Compound	Symmetry	Case	Theory	Result	expt.
CaF2	Fm-3m	+3% uniaxial strain along [001]	GW (G0W0 from PBE)	calculated band-gap energy 10.49 eV	unstrained CaF2 (Fm-3m): band gap = 12.0 eV (298 K)
Na	I4/mmm	-	WC	mean atomic volume 36.4 Å³/atom	Na (Im-3m): volume = 37.71 Å³/atom (5 K, diffraction)
GeSe2	I-42d	-	PET-OMat-S (machine-learned potential)	lowest Γ-point phonon frequency excluding acoustic modes (imaginary reported as negative) 46.31 cm^-1	-
ordered In0.25Ga0.75Se	P3m1	-2.4% uniaxial strain along [11-20]	PBE+D3(BJ)	mean atomic volume 25.2 Å³/atom	-
14H-SiC	-	-3% biaxial strain in the (10-10) plane	DFT (PBEsol)	calculated band-gap energy 1.40 eV	unstrained SiC (4H, P63mc): band gap = 3.26 eV (300 K)
CrTi2N3	P-3m1	-	MACE-MPA-0 (machine-learned potential)	incompressibility 243 GPa	-
ordered Zr0.5Ti0.5Ge	Pmn2_1	on the lattice of ZrTiSi2	vdW-DF-C09	DOS within ~0.2 eV of EF 0.258 states/eV per atom	-
orthorhombic CrLaO3	-	-	DFT (r2SCAN)	largest local magnetic moment (spin contribution) 2.780 Bohr magnetons	ordered moment = 2.45 μB (for Cr, 4.2 K)